Formula; Space group; Case; Method; Remark; Result; experiment
Cs3Bi2I6Cl3; P-3m1, #164; -; r2SCAN+rVV10; -; average volume per atom 42 Å³/atom; -
Y2MgSe4; Fd-3m; -; HSE06 hybrid DFT; -; "computed E_g^dir 2.19 eV; bandgap calculated with spin–orbit coupling (SOC) 2.04 eV; crystal density 4.37 g/cm^3; formation energy with respect to competing phases 4 meV per atom"; -
W; Im-3m, #229; -; r2SCAN meta-GGA; -; net magnetic moment μ 0.0 μB per atom; -
chalcopyrite MgSiAs2; -; (102) slab; r2SCAN meta-GGA; -; surface energy γ 0.8 J/m^2; -
ZrTi2O6; P1, #1; -; r2SCAN meta-GGA; -; E_form -3.4 eV/atom; -
La4PtCu3; Pmm2, #25; -; r2SCAN, from the Fermi surface; -; mean intraband plasma frequency 3.41 eV; -
Ca3PdGe3; C2/m; -; r2SCAN meta-GGA; -; compression modulus 63 GPa; -
Mg3HgTe4; P-43m, #215; (110) slab; r2SCAN+rVV10; -; "electron affinity at the semilocal level 4.32 eV; semilocal ionisation potential IP = E_vac − E_V 5.88 eV"; -
Cd2In2O5; R3m, #160; -; r2SCAN meta-GGA; -; computed E_g^dir 0.60 eV; -
Mg2Au3; I4/mmm, #139; -; r2SCAN+rVV10; -; compression modulus 108 GPa; -
PuPd2Si2; I4/mmm, #139; -; r2SCAN meta-GGA; -; net magnetic moment μ 0.0 μB per atom; -
Cu2CdGeTe4; I-4, #82; face: (0 0 1); r2SCAN+rVV10; -; {001} Wulff area fraction 0.0 %; -
WRu3Si2; P4/mmm, #123; -; r2SCAN meta-GGA; -; mean formation energy of a set of vacancies 1.78 eV; -
CaNiAs2; Cmcm, #63; -; r2SCAN meta-GGA; -; average volume per atom 19 Å³/atom; -
Pd5Si2; C2/c, #15; point defect H_{i}; r2SCAN meta-GGA; -; "binding energy (BE) of one additional H atom -0.24 eV; relaxation volume of one H interstitial 2.2 Å^3; Δμ_tot of the cell upon incorporation of a single H atom 0.00 μB"; -
FeCo2; I4/mmm, #139; -; OFR2; -; net magnetic moment μ 2.1 μB per atom; -
Sc4FeAl3; P4/mmm; -; r2SCAN meta-GGA; -; "crystal density 3.54 g/cm^3; formation energy with respect to competing phases 35 meV per atom; cohesive energy per atom 4.31 eV/atom; DOS at E_F 0.55 per eV per atom"; -
InAl2P3; Imm2, #44; (100) slab; r2SCAN meta-GGA; -; surface energy γ 0.9 J/m^2; -
perovskite CaHfO3; -; -; a hybrid's calculation of manganese's light (HSE06 ΔSCF on r2SCAN+U's structure, scaled to measurement); -; Mn²⁺ photoluminescence (PL) energy 1.981 eV; -
Cd2Zn2TeSe3; C2; -; r2SCAN+rVV10; -; compression modulus 57 GPa; -
Ba3Sm2WO9; Immm, #71; -; DD-r2SCANH; 4f levels left out; offset of the lowest direct gap above the band gap computed with DD-r²SCANH 0.00 eV; -
Y2SnTe; P4/mmm; -; r2SCAN+rVV10; -; "rigidity modulus 33 GPa; E 84 GPa"; -
La2Ni4ZnSb3; P-4m2; -; r2SCAN meta-GGA; -; average volume per atom 19 Å³/atom; -
CeAu2Al2; P4/nmm, #129; -; r2SCAN meta-GGA; -; computed VBM–CBM gap 0.0 eV; -
MgPd3P16F48; F-43m; -; r2SCAN+rVV10; -; E_form -2.4 eV/atom; -
NdHfIr; P4/nmm; -; r2SCAN meta-GGA; -; average volume per atom 24 Å³/atom; -
CrAl3; I4/mmm, #139; -; r2SCAN meta-GGA; -; E_form -0.2 eV/atom; CrAl3 (phase not stated): formation enthalpy = -12 kcal/mol, or -0.13 eV/atom (298 K)
Sn24O47; Amm2, #38; treated as non-magnetic; HSE06 hybrid DFT; -; computed VBM–CBM gap 1.8 eV; -
DyRhSb; Pnma, #62; (101) slab; r2SCAN meta-GGA; -; E_vac − E_F 3.3 eV; -
Sc3ZnO; Pm-3m, #221; -; r2SCAN+rVV10; -; "elongation of the Wulff shape 1; flatness of the equilibrium crystal habit 1; surface area fraction of the dominant form on the equilibrium crystal shape 45 %; Wulff-averaged surface energy 1.691 J/m^2; 5 nm particle formation energy -1.329 eV/atom; equilibrium morphology sphericity 0.96"; -
BaLaCuSe3; Pnma; -; HSE06 hybrid DFT; -; "computed E_g^dir 1.95 eV; bandgap calculated with spin–orbit coupling (SOC) 1.85 eV"; -
4H-SiC; P6_3mc, #186; point defect N_{Si}; the study of a defect (r2SCAN, against HSE06's band edges); -; defect formation energy E_f (E_F at midgap, most favorable chemical potentials) 7.17 eV; -